{"formula": "WPt", "sg": "Pmma", "xc": "revTPSS", "mean atomic volume [Å^3/atom]": 14.9}
{"formula": "In4P3As", "sg": "I-42m", "xc": "r2SCAN", "mean atomic volume [Å^3/atom]": 26.4}
{"formula": "2H-SiC", "sg": "P6_3mc", "case": "-1% (0001) biaxial strain", "xc": "GW (G0W0 from PBE)", "calculated minimum direct band gap [eV]": 5.129, "experimental value": "unstrained SiC (3C, F-43m): smallest direct gap = 6.0 eV (298 K)"}
{"formula": "Zr3TiZn8", "sg": "R3m", "case": "+1.5% [0001] uniaxial strain", "xc": "r2SCAN", "density of electronic states g(E) within roughly 0.4 eV on either side of the Fermi level [states/eV per atom]": 0.968, "strain energy [meV per atom]": 1.514, "uniaxial stress σ (positive in tension) [GPa]": 2.219}
{"formula": "NiPd", "sg": "P-6m2", "xc": "PBE", "density of electronic states g(E) within roughly 0.2 eV on either side of the Fermi level [states/eV per atom]": 2.038, "spin polarization ratio near the Fermi energy [%]": -83.40, "maximum local spin moment [Bohr magnetons]": 0.866}
{"formula": "Ba2CuS3", "sg": "P-6", "case": "at 3 GPa", "xc": "PBE", "ΔV/V [%]": -8.445}
{"formula": "HfGeO4", "sg": "Pmmm", "case": "at 5 GPa", "xc": "HSE06@PBE", "calculated VBM–CBM gap [eV]": 3.21}
{"formula": "NbMo3N4", "sg": "C2/m", "xc": "PET-OMAD-S (machine-learned potential)", "lowest zone-center optical phonon frequency (negative if imaginary) [cm-1]": 123.0}
{"formula": "PdSb", "sg": "F-43m", "xc": "PBEsol", "mean atomic volume [Å^3/atom]": 25.9, "experimental value": "PdSb (P63/mmc): volume = 20.10 Å³/atom (diffraction)"}
{"formula": "In2GaAlS6", "sg": "P-6m2", "xc": "PBEsol", "remark": "doubtful", "harmonic mean of the directional hole effective masses [m₀]": 0.798}
{"formula": "Co2Ru2GeSi3", "sg": "Pm", "xc": "PBEsol", "theoretical density [g/cc]": 7.821, "mean NN distance [Å]": 2.345, "lattice parameter a [Å]": 5.624, "lattice constant b [Å]": 2.941, "cell parameter along the c axis [Å]": 6.122, "conventional-cell β [°]": 90.08}
{"formula": "PdTe2", "sg": "Pa-3", "xc": "PBEsol", "lowest zone-center optical phonon frequency (negative if imaginary) [cm-1]": 52.85}
{"formula": "CaCuP", "sg": "P6_3/mmc", "case": "-1% (0001) biaxial strain", "xc": "vdW-DF-cx", "density of electronic states g(E) within roughly 0.2 eV on either side of the Fermi level [states/eV per atom]": 0.166}
{"formula": "CrTiCN", "sg": "R3m", "case": "-3% (0001) biaxial strain", "xc": "PBEsol", "remark": "doubtful", "maximum local spin moment [Bohr magnetons]": 0.653}
{"formula": "GeBiSbS4", "case": "sheet, +0.5% biaxial strain in its plane", "xc": "PBEsol", "remark": "doubtful", "CBM depth below vacuum [eV]": 5.16}
{"formula": "SnHgS2", "sg": "R3m", "case": "at the lattice parameters of PbHgS2", "xc": "r²SCAN+rVV10", "conduction-band effective mass [m₀]": 0.27}